Task: estimate the DFT (PBEsol) result for W2Ag (No. 69).
Answer: average volume per atom 16.0 Å³ per atom

Q: What does DFT (PBEsol) give for ordered In0.5Ga0.5N (No. 123)?
A: The average volume per atom is 11.2 Å³ per atom.

Task: estimate the DFT (PBEsol) result for SnSiO4 (P321).
Answer: average volume per atom 19.5 Å³ per atom

Task: estimate the rev-vdW-DF2 result for WMoO6 (Pm).
Answer: average volume per atom 12.7 Å³ per atom

Q: What does MACE-MPA-0 (machine-learned potential) give for InGaCdO4 (No. 8)?
A: The average volume per atom is 13.3 Å³ per atom.

Task: estimate the DFT (PBE) result for inverse perovskite Ba3PbO (No. 221) (remark: doubtful).
Answer: average volume per atom 33.5 Å³ per atom
Experiment gives it a volume of 32.54 Å³/atom (diffraction).

Q: What does PET-MAD-S 1.6 (machine-learned potential) give for ordered In0.8Ga0.2As (No. 8)?
A: The average volume per atom is 27.3 Å³ per atom.

Q: What does PET-OMAD-S (machine-learned potential) give for CdAs2 (I4122)?
A: The average volume per atom is 24.8 Å³ per atom.

Task: estimate the r2SCAN meta-GGA result for Zr2SnGeO8 (No. 121).
Answer: average volume per atom 10.9 Å³ per atom

Task: estimate the MACE-MPA-0+D3(BJ) (machine-learned potential) result for Bi2ScAlO6 (No. 146).
Answer: average volume per atom 12.5 Å³ per atom

Task: estimate the DFT (PBEsol) result for SnSi2O6 (No. 5).
Answer: average volume per atom 14.2 Å³ per atom

Task: estimate the PET-OMat-S (machine-learned potential) result for ScS (Immm).
Answer: average volume per atom 17.8 Å³ per atom
Experiment gives ScS (Fm-3m) a volume of 17.23 Å³/atom (diffraction).

Q: What does GFN1-xTB (tight binding) give for CuAu-ordered Ga0.5Al0.5As (No. 115)?
A: The average volume per atom is 22.8 Å³ per atom.

Task: estimate the MACE-MPA-0 (machine-learned potential) result for Sc2AlCu (No. 123).
Answer: average volume per atom 18.2 Å³ per atom

Q: What does r²SCAN+rVV10 give for KCoNiIn9 (No. 187)?
A: The average volume per atom is 23.3 Å³ per atom.

Q: What does MACE-MPA-0 (machine-learned potential) give for Co4HfZrSi4 (No. 65)?
A: The average volume per atom is 13.5 Å³ per atom.

Task: estimate the DFT (PBEsol) result for Fe2CoNi3O8 (No. 166) (remark: doubtful).
Answer: average volume per atom 9.5 Å³ per atom

Task: estimate the vdW-DF-cx result for LaOI (No. 129).
Answer: average volume per atom 25.6 Å³ per atom
Experimentally, it has a volume of 26.12 Å³/atom (diffraction).

Q: What does DFT (PBEsol) give for In2GaAl2P5 (No. 8)?
A: The average volume per atom is 22.3 Å³ per atom.

Q: What does MACE-MPA-0 (machine-learned potential) give for Na3LiCu4O4 (Imm2)?
A: The average volume per atom is 15.0 Å³ per atom.

Q: What does DFT (PBE) give for Ba3CdInSb4 (No. 8)?
A: The average volume per atom is 36.5 Å³ per atom.

Q: What does MACE-MPA-0 (machine-learned potential) give for La8SnPb5 (No. 82)?
A: The average volume per atom is 34.4 Å³ per atom.

Task: estimate the DFT (PBEsol) result for YTaO4 (No. 4).
Answer: average volume per atom 11.7 Å³ per atom
Experimentally, YTaO4 (P2/c) has a volume of 12.22 Å³/atom (diffraction).

Task: estimate the PET-MAD-S 1.6 (machine-learned potential) result for Rb2CdI3Cl (Immm).
Answer: average volume per atom 41.0 Å³ per atom

Task: estimate the PET-OMat-S (machine-learned potential) result for SnGe3Si8 (No. 1).
Answer: average volume per atom 22.2 Å³ per atom

Task: estimate the RPBE result for AgNiIn (I4mm).
Answer: average volume per atom 17.3 Å³ per atom

Q: What does DFT (PBE) give for InN (F-43m)?
A: The average volume per atom is 16.1 Å³ per atom.
In experiments on InN (P63mc), the volume is 15.39 Å³/atom (diffraction).

Q: What does MACE-MPA-0 (machine-learned potential) give for Al6PN2As3 (No. 157)?
A: The average volume per atom is 17.6 Å³ per atom.

Task: estimate the SevenNet-0+D3(BJ) (machine-learned potential) result for AlInGa2O6 (No. 146).
Answer: average volume per atom 10.2 Å³ per atom

Q: What does r²SCAN+rVV10 give for LuSc3Au4Sn4 (No. 215)?
A: The average volume per atom is 22.6 Å³ per atom.

Q: What does DFT (PBEsol) give for In3Al2GaN6 (No. 8)?
A: The average volume per atom is 13.1 Å³ per atom.

Task: estimate the r2SCAN meta-GGA result for monoclinic ZrO2 (No. 14).
Answer: average volume per atom 11.8 Å³ per atom
When it is measured, the volume is 11.74 Å³/atom (diffraction).